Calculated properties

We ran r2SCANh on triclinic WTe<sub>3</sub>O<sub>12</sub> (P-1, No. 2) and found that its calculated band-gap energy is 3.48 eV.
We ran HSE06 hybrid DFT on ZnHfN2 (Pna21) and found that its calculated band-gap energy is 3.70 eV.
Measurements on V2O5 (orthorhombic alpha-V2O5, Pmmn) find an optical gap of 2.47 eV (powder, UV-Vis absorption). When V2O5 (Pnma) is calculated with HSE06 hybrid DFT, the calculated band-gap energy is 3.60 eV.
We ran r2SCAN meta-GGA on tetragonal NiLu<sub>2</sub>Sb<sub>2</sub> (P-4m2, No. 115) and found that its calculated band-gap energy is 0.00 eV.
When orthorhombic Pd<sub>6</sub>SiAs (Pmc2<sub>1</sub>, No. 26) is calculated with MS2, the calculated band-gap energy is 0.00 eV.
We ran r2SCAN+U+rVV10 on NiMo3F20 (P-1) and found that its calculated band-gap energy is 1.91 eV.
When monoclinic MoBi<sub>23</sub>As<sub>7</sub>Te<sub>24</sub>Se (Cm, No. 8) is calculated with r2SCAN+rVV10, the calculated band-gap energy is 0.00 eV.
We ran r2SCAN+rVV10 on trigonal Pt<sub>3</sub>ScCs (P-3m1, No. 164) and found that its calculated band-gap energy is 0.00 eV.
We ran HSE06 hybrid DFT on Bi7MoO8(NO3)8 (Cm) and found that its calculated band-gap energy is 1.30 eV.
When rhombohedral Sn<sub>4</sub>TeSe<sub>7</sub> (R3m, No. 160) is calculated with r2SCAN+rVV10, the calculated band-gap energy is 0.19 eV.
When rhombohedral HfMgO<sub>3</sub> (R-3, No. 148) is calculated with HSE06 hybrid DFT, the calculated band-gap energy is 6.75 eV.
When Ca2Lu2O5 (R-3m) is calculated with HSE06 hybrid DFT, the calculated band-gap energy is 5.12 eV.
When trigonal SiBCP (P3m1, No. 156) is calculated with HSE06 with spin-orbit coupling, the calculated band-gap energy is 1.44 eV.
When orthorhombic La<sub>2</sub>KRbS<sub>4</sub> (Pnma, No. 62) is calculated with G0W0 with spin-orbit coupling, the calculated band-gap energy is 4.11 eV.
We ran PBE0 on monoclinic Ba<sub>2</sub>CaB<sub>2</sub>O<sub>6</sub> (C2/m, No. 12) and found that its calculated band-gap energy is 6.59 eV.
We ran r2SCAN meta-GGA on tetragonal Zn<sub>3</sub>Ni<sub>4</sub>Si<sub>2</sub> (P4/mmm, No. 123) and found that its calculated band-gap energy is 0.00 eV.
We ran HSE06 hybrid DFT on orthorhombic HfZn<sub>2</sub>Rb<sub>2</sub>S<sub>5</sub> (Cmcm, No. 63) and found that its calculated band-gap energy is 1.78 eV.
We ran HSE06 hybrid DFT on rhombohedral RaBON (R3c, No. 161) and found that its calculated band-gap energy is 3.51 eV.
We ran PBE0 on monoclinic HfCa<sub>16</sub>Si<sub>7</sub>O<sub>32</sub> (Pm, No. 6) and found that its calculated band-gap energy is 6.48 eV.
We ran DD-RSH-CAM with spin-orbit coupling on rocksaline MoMgN<sub>2</sub> and found that its calculated band-gap energy is 1.28 eV.
Experimentally, Ta2O5 (phase not stated) has a band gap of 4.0 eV (approximate). When Ta2O5 (P42/mmc) is calculated with HSE06 hybrid DFT, the calculated band-gap energy is 3.68 eV.
We ran r2SCANh on triclinic Al<sub>16</sub>BiAg<sub>15</sub>Te<sub>8</sub>S<sub>24</sub> (P1, No. 1) and found that its calculated band-gap energy is 1.68 eV.
When RbLiCa2I6 (P-1) is calculated with HSE06 hybrid DFT, the calculated band-gap energy is 5.09 eV.
We ran HSE06 hybrid DFT on hexagonal Mg<sub>4</sub>Ba<sub>2</sub>Ge<sub>3</sub> (P-62m, No. 189) and found that its calculated band-gap energy is 0.06 eV.
We ran r2SCAN meta-GGA on orthorhombic CuGeSi<sub>3</sub>As<sub>3</sub> (Pmn2<sub>1</sub>, No. 31) and found that its calculated band-gap energy is 0.22 eV.
We ran HSE06 hybrid DFT on monoclinic Sn<sub>4</sub>Al<sub>7</sub>Mg<sub>4</sub>Na<sub>15</sub>O<sub>30</sub> (C2, No. 5) and found that its calculated band-gap energy is 5.45 eV.
When monoclinic MgAs<sub>2</sub>O<sub>6</sub> (C2/c, No. 15) is calculated with HSE06 hybrid DFT, the calculated band-gap energy is 5.09 eV.
When rhombohedral InNdBa<sub>3</sub>O<sub>6</sub> (R-3c, No. 167) is calculated with HSE06 hybrid DFT (remark: 4f levels left out), the calculated band-gap energy is 4.65 eV.
When monoclinic Mg<sub>4</sub>Li<sub>3</sub>NaSb<sub>4</sub>O<sub>16</sub> (C2, No. 5) is calculated with HSE06 hybrid DFT, the calculated band-gap energy is 4.03 eV.
We ran r2SCAN meta-GGA on tetragonal PtIr<sub>2</sub>Ge<sub>7</sub> (I4/mmm, No. 139) and found that its calculated band-gap energy is 0.00 eV.
When BaAg2SiSe4 (tetragonal, I-42m) is measured, the band gap is 1.83 eV. We ran HSE06 hybrid DFT on BaAg2SiSe4 (Ama2) and found that its calculated band-gap energy is 2.30 eV.
We ran HSE06+D3 on rhombohedral GaAuO<sub>2</sub> (R-3m, No. 166) and found that its calculated band-gap energy is 1.11 eV.